[LDA] BaPb6Zn (P4/mmm): DOS near EF (about ±0.2 eV) = 0.416 states/eV per atom
[HSE] Ca5MgSTe5 (Cm), (100) in-plane biaxial strain of +0.75%: cell length a = 7.623 Å, b = 13.23 Å, c-axis length = 7.691 Å, volumetric mass density = 4.090 g/cm³, mean nearest-neighbor separation = 2.953 Å, distance from calcium to the closest atom in its first coordination shell = 2.951 Å
[PBEsol+DMFT] AlB2Fe2 (Cmmm), +3.6% [100] uniaxial strain, lateral dimensions fixed: maximum long-time d-shell magnetic moment in the paramagnetic phase = 0.760 Bohr magnetons, max. instantaneous d moment = 1.817 Bohr magnetons, mass enhancement m*/m = 2.273
[GGA-PBEsol] Ba4CuAuSb2 (P4/mmm): G_Hill = 18.16 GPa, isotropic Young's modulus in the Voigt–Reuss–Hill (VRH) scheme = 46.41 GPa, elastic stiffness coefficient c11 = 58.04 GPa, elastic stiffness coefficient c12 = 25.81 GPa, elastic stiffness coefficient c13 = 20.72 GPa
[r²SCAN] IrRu5 (Cmmm), (001) in-plane biaxial strain of -3%: V/N = 13.3 Å^3/atom
[GGA-PBEsol] AgCu2I4 (P-42m), (110) in-plane biaxial strain of +2%: DOS near EF (about ±0.2 eV) = 0.748 states/eV per atom, elastic strain energy = 2.962 meV/atom, average in-plane stress (σxx + σyy)/2 (tensile > 0) = 0.755 GPa
[GGA-PBEsol] rutile tantalum dioxide (P42/mnm), (110) in-plane biaxial strain of -3.6%: DOS near EF (about ±0.2 eV) = 0.344 states/eV per atom, elastic strain energy = 68.91 meV/atom, average in-plane stress (σxx + σyy)/2 (tensile > 0) = -28.46 GPa
[HSE] triuranium octoxide (U3O8) (Cmmm), (010) in-plane biaxial strain of +0.75% (remark: doubtful): calculated VBM–CBM gap = 2.68 eV [measured: U3O8 (Amm2): band gap 1.89 eV (film, UV-vis spectroscopy)]